Computed values

Measurements on BaSnO3 (Pm-3m) find a smallest direct gap of 3.5 eV (cubic perovskite, approximate). GW (G₀W₀@PBE) gives cubic BaSnO3 [#221] a calculated smallest direct gap of 2.511 eV.

Experiment gives In0.5Ga0.5N (alloy, wurtzite, P63mc) a band gap of 1.75 eV (film, 295 K, optical absorption). DFT-PBE predicts that ordered In0.5Ga0.5N [#31] (-2% (001) biaxial strain) has a calculated smallest direct gap of 0.325 eV.

DFT-PBE gives Sc2GaAlO6 [#146] a calculated smallest direct gap of 4.539 eV.

DFT-PBEsol predicts that Zr3GeO8 [#121] (+0.8% (001) biaxial strain) has a calculated smallest direct gap of 4.090 eV.

Experimentally, BN (hexagonal (h-BN), P63/mmc) has a smallest direct gap of 6.45 eV (film, doped, 300 K, photocurrent excitation spectroscopy). HSE06@PBE predicts that h-BN (-1.5% (0001) biaxial strain) has a calculated smallest direct gap of 4.987 eV.

rev-vdW-DF2 gives Sn2Ge2SSe3 [#6] (uniaxially strained by -1.2% along [100]) a calculated smallest direct gap of 0.791 eV.

PBE+D3 predicts that K2SrH2Br2 [#123] has a calculated smallest direct gap of 2.980 eV.

In the lab, WSe2 (P63/mmc) shows a smallest direct gap of 1.69 eV (as the energy of the A exciton, extrapolated to 0 K, by reflectance contrast spectroscopy, on a flake 20 nm thick). DFT (LDA) predicts that 2H-WSe2 (-3% (0001) biaxial strain) has a calculated smallest direct gap of 1.539 eV.

DFT (LDA) gives a sheet of SnNBr a calculated smallest direct gap of 1.436 eV.

GW (G₀W₀@PBE) gives Y2PF3 [Cmmm] (at 6 GPa) a calculated smallest direct gap of 2.527 eV.

HSE06@PBE predicts that Ga2AlPAs2 [I-4m2] has a calculated smallest direct gap of 2.145 eV.

HSE06@PBE gives SnCS4 [#12] a calculated smallest direct gap of 1.706 eV.

HSE06@PBE predicts that CsRbPb2I6 [#123] has a calculated smallest direct gap of 1.730 eV.

HSEsol gives ordered Si0.5Ge0.5 [#8] a calculated smallest direct gap of 0.921 eV.

DFT (LDA) gives ordered GeSe0.5Te0.5 [#8] (-2% (010) biaxial strain) (remark: doubtful: the gap is so narrow that the bands may be crossed or inverted) a calculated smallest direct gap of 0.357 eV.

In experiments on unstrained SrTiO3 (perovskite, Pm-3m), the smallest direct gap is 3.75 eV (ellipsometry). DFT-HSE06 gives cubic SrTiO3 [#221] (uniaxially strained by +3% along [001]) a calculated smallest direct gap of 3.579 eV.

rev-vdW-DF2 predicts that ordered Sn0.75Ge0.25O [#12] has a calculated smallest direct gap of 1.956 eV.

As measured, GaAs0.75P0.25 (alloy, F-43m) has a band gap of 1.72 eV (film, photoluminescence). DFT-r2SCAN predicts that ordered GaAs0.75P0.25 [#215] has a calculated smallest direct gap of 1.249 eV.

DFT-HSE06 predicts that CaBrCl [#10] (-1.2% (001) biaxial strain) has a calculated smallest direct gap of 6.233 eV.

DFT-PBEsol predicts that Cd4HgS5 [P3m1] (-1.6% uniaxial strain along [0001]) has a calculated smallest direct gap of 0.516 eV.

Experiment gives Ga2S3 (Cc) at ambient pressure a band gap of 3.2 eV. vdW-DF2 gives Ga2S3 [#169] (pressure: 2 GPa) a calculated smallest direct gap of 2.404 eV.

GW (G₀W₀@PBE) predicts that AuCNS [#186] has a calculated smallest direct gap of 1.904 eV.

GLLB-SC gives Sn2GeSi3N8 [Pm] a calculated smallest direct gap of 3.704 eV.

HSE06@PBE gives Hf2GeSiO8 [#35] (+5.4% [001]/[100] shear strain) a calculated smallest direct gap of 4.655 eV.

HSE06@PBE predicts that Al4SbPAs2 [#6] (-1% (001) biaxial strain) has a calculated smallest direct gap of 1.236 eV.

DFT (LDA) gives SnGeSSe [#6] (+2.25% [010]/[100] shear strain) a calculated smallest direct gap of 0.904 eV.

revPBE+D3(BJ) gives GeSi5N8 [R-3m] (+2.4% biaxial strain in the (0001) plane) a calculated smallest direct gap of 2.128 eV.

HSE06@PBE predicts that GeTe [P63mc] has a calculated smallest direct gap of 1.632 eV.

In the lab, GaP (F-43m) shows a smallest direct gap of 2.89 eV. B3LYP predicts that zinc-blende GaP has a calculated smallest direct gap of 2.796 eV.

HSE06@PBE predicts that Zn3Bi2S2Cl8 [#12] has a calculated smallest direct gap of 3.815 eV.

Measurements on C (diamond, Fd-3m) find a smallest direct gap of 7.3 eV (298 K). PBE0@PBE predicts that lonsdaleite (C) has a calculated smallest direct gap of 6.990 eV.

DFT-PBEsol predicts that Li2SrSiO4 [P3121] (at 10 GPa) has a calculated smallest direct gap of 5.258 eV.